Computed values

| formula | symmetry | system | theory | computed VBM–CBM gap [eV] | measured |
|---|---|---|---|---|---|
| rhombohedral ordered Mg0.25Cd0.75S0.25Se0.75 | R3m | (0001) in-plane biaxial strain of -1% | HSE06 | 1.8 | - |
| trigonal ordered Na0.5Rb0.5Te0.5Se0.5 | P3m1 | - | N12-SX | 1.0 | - |
| orthorhombic AgCaAsO4 | Cmcm | - | PBEsol+D3(BJ) | 1.4 | - |
| monoclinic ThNa2Br2I4 | C2/m | - | PBEsol | 3.2 | - |
| tetragonal PdZr2Ge | P4/mmm | - | N12 | 0.0 | - |
| rhombohedral ordered IrAsTe0.25Se0.75 | R3 | - | DD-RSH-CAM | 1.7 | - |
| orthorhombic Ga4In2PAs5 | Pmm2 | -2.4% uniaxial deformation along [001] | evGW0@PBEsol | 1.0 | - |
| Ge2N2O | Cmc21 | +1% uniaxial strain along [010] | BLYP | 2.0 | - |
| hexagonal ordered W0.25Mo0.75Se2 | P-6m2 | +1.5% uniaxial deformation along [11-20] | r2SCAN+rVV10 | 1.0 | - |
| rhombohedral ordered Hg0.6Mg0.4Se | R3m | - | HSE06 | 0.6 | - |
| tetragonal Ni3Ge | I4/mmm | - | PBEsol | 0.0 | - |
| monoclinic HfY2O5 | C2/c | - | PBE0+SOC | 7.0 | - |
| hexagonal Te2Se | P63mc | at p = 1.5 GPa | HSE06+D3(BJ) | 0.5 | - |
| tetragonal ordered Sr0.5Ca0.5O | P4/mmm | - | PBEsol | 3.2 | - |
| trigonal MoRbSO6 | P312 | - | HSE06 | 1.8 | - |
| tetragonal Bi2SnMg | I-42d | - | HSE06 | 0.0 | - |
| hexagonal CuAl | P6/mmm | +1.2% uniaxial deformation along [1-100] | HSE06 | 0.0 | unstrained CuAl (body-centered orthorhombic): band gap 0 eV (metallic, no gap) |
| cubic cesium hafnium iodide | Fm-3m | - | LDA | 1.8 | - |
| Cs2BiOF5 | I4mm | on the lattice of Cs2SbOF5 | evGW0@r2SCAN | 5.5 | - |
| monoclinic ordered Sn0.2Si0.2Ge0.6 | C2/m | - | HSE06 | 0.5 | - |
| tetragonal LaVO4 | I41/amd | - | HSE06 | 4.5 | LaVO4 (monoclinic monazite, P21/c): band gap 3.4 eV (powder, 300 K, diffuse reflectance) |
| KAlSiO4 | I-4 | +2.4% biaxial strain in the (110) plane | r2SCAN | 5.1 | - |
| tetragonal HfZnN2 | I-42d | - | DD-RSH-CAM | 3.7 | - |
| trigonal Cd4Li5 | P-3m1 | in the Li5In4 lattice | HSE06 | 0.0 | - |